crystal & space group & system & functional & remark & result & experiment \\
\hline
InGaO3 & C2/m & - & r²SCAN & doubtful & harmonic mean of the directional hole effective masses 1.719 m_e & - \\
WS2 (tungsten sulfide) & P6_3/mmc & +0.75% uniaxial strain along [1-100] & GGA-PBE & - & harmonic mean of the directional hole effective masses 0.610 m_e & WS2 (single layer, P63/mmc): hole mass = 0.39 m_e (monolayer, film, 300 K, parabolic fit of ARPES bands) \\
Hf3Ti2O10 (hafnium titanium oxide) & I4/mmm & - & GGA-PBEsol & doubtful & harmonic mean of the directional hole effective masses 0.653 m_e & - \\
HfGeSi2O8 & P3m1 & - & GGA-PBEsol & - & harmonic mean of the directional hole effective masses 1.742 m_e & - \\
CdSb4Te7 & P-3m1 & - & r²SCAN+rVV10 & doubtful: the gap is so narrow that the bands may be inverted & harmonic mean of the directional hole effective masses 0.149 m_e & - \\
ScAl7N8 & Cm & +3% shear strain between [100] and [001] & DFT-LDA & doubtful & harmonic mean of the directional hole effective masses 0.808 m_e & - \\
Sc2InAlN4 (scandium indium aluminum nitride) & P2/m & - & PW91 & doubtful & harmonic mean of the directional hole effective masses 0.465 m_e & - \\
Ruddlesden-Popper Sr2TiO4 & I4/mmm & -1% biaxial strain in the (110) plane & LAK & doubtful & harmonic mean of the directional hole effective masses 1.544 m_e & - \\
CaPbTi2O6 (calcium lead titanium oxide) & P4mm & - & GGA-PBEsol & - & harmonic mean of the directional hole effective masses 0.798 m_e & - \\
Sn2HfTiO6 (tin hafnium titanium oxide) & Amm2 & -2.4% uniaxial strain along [001] & LAK & - & harmonic mean of the directional hole effective masses 0.506 m_e & - \\
GaNbC2 & P63mc & - & RPBE & doubtful: the gap is so narrow that the bands may be inverted & harmonic mean of the directional hole effective masses 0.702 m_e & - \\
HfZr3O8 (hafnium zirconium oxide) & Amm2 & +1% biaxial strain in the (010) plane, other dimensions held & GGA-PBEsol & doubtful & harmonic mean of the directional hole effective masses 1.548 m_e & - \\
MgCdTe2 (magnesium cadmium telluride) & P3m1 & -1.5% biaxial strain in the (0001) plane & r²SCAN & - & harmonic mean of the directional hole effective masses 0.346 m_e & - \\
NaI (sodium iodide) & Fm-3m & - & DFT-LDA & - & harmonic mean of the directional hole effective masses 0.664 m_e & - \\
RbBiZr2O6 (rubidium bismuth zirconium oxide) & P4/mmm & - & GGA-PBE & doubtful & harmonic mean of the directional hole effective masses 1.842 m_e & - \\
PbSi2N4 & P2_1/m & - & GFN1-xTB (tight binding) & - & harmonic mean of the directional hole effective masses 1.343 m_e; G_Hill 44.12 GPa; Young's modulus (Voigt–Reuss–Hill average) 116.0 GPa; νH 0.314; polycrystalline P-wave velocity 5.432 km s⁻¹ & - \\
Na3AgS2 (sodium silver sulfide) & Ibam & +1% biaxial strain in the (001) plane & GGA-PBE & doubtful & harmonic mean of the directional hole effective masses 1.257 m_e & - \\
Mg2Mn4S5Se & P3m1 & - & GGA-PBE & - & harmonic mean of the directional hole effective masses 0.556 m_e; largest local magnetic moment (spin contribution) 4.385 μB & - \\
BaSrHf2O6 & P4/mmm & - & RPBE & doubtful & harmonic mean of the directional hole effective masses 1.239 m_e & - \\
PbZnNCl & P3m1 & - & PBE+D3(BJ) & - & harmonic mean of the directional hole effective masses 1.132 m_e & - \\
ZrOS & P3m1 & - & r²SCAN & - & harmonic mean of the directional hole effective masses 0.511 m_e & - \\
Cd4SeTe3 & Cm & +1.2% biaxial strain in the (100) plane & GGA-PBE & - & harmonic mean of the directional hole effective masses 0.137 m_e; E_strained − E_unstrained 1.897 meV per atom; ⟨σ∥⟩ (tension positive) 0.801 GPa & - \\
tausonite (SrTiO3) & - & +2% biaxial strain in the (001) plane, other dimensions held & GGA-PBE & doubtful & harmonic mean of the directional hole effective masses 1.228 m_e & - \\
MgTiO3 (magnesium titanium oxide) & P4mm & at 15 GPa & DFT-LDA & doubtful & harmonic mean of the directional hole effective masses 1.378 m_e & - \\
SnSi5 (tin silicide) & P2_1/m & +2% biaxial strain in the (001) plane, other dimensions held & GGA-PBEsol & doubtful: the gap is so narrow that the bands may be inverted & harmonic mean of the directional hole effective masses 0.231 m_e & - \\
SrFBr & P4/nmm & on the lattice of SrFCl & WC & - & harmonic mean of the directional hole effective masses 0.965 m_e & - \\
cubic BaCl2 & Fm-3m & +1.5% uniaxial strain along [001], other dimensions held & PBE+D3(BJ) & - & harmonic mean of the directional hole effective masses 1.181 m_e; E_strained − E_unstrained 1.244 meV per atom; uniaxial stress (+ tensile, − compressive) 0.813 GPa & - \\
Sn2ZrTiO6 (tin zirconium titanium oxide) & P4mm & - & DFT-LDA & - & harmonic mean of the directional hole effective masses 0.454 m_e & - \\
K3Cu3As2 (potassium copper arsenide) & R-3m & +3% biaxial strain in the (0001) plane, other dimensions held & GLLB-SC & - & harmonic mean of the directional hole effective masses 0.979 m_e & - \\
Sn3S2Se & C2/m & - & rSCAN & - & harmonic mean of the directional hole effective masses 0.116 m_e & - \\
Li2SbBiO6 & R3 & - & GGA-PBEsol & doubtful & harmonic mean of the directional hole effective masses 3.384 m_e & - \\
HfTiO4 (hafnium titanium oxide) & P-42_1m & - & GGA-PBE & - & harmonic mean of the directional hole effective masses 2.491 m_e & - \\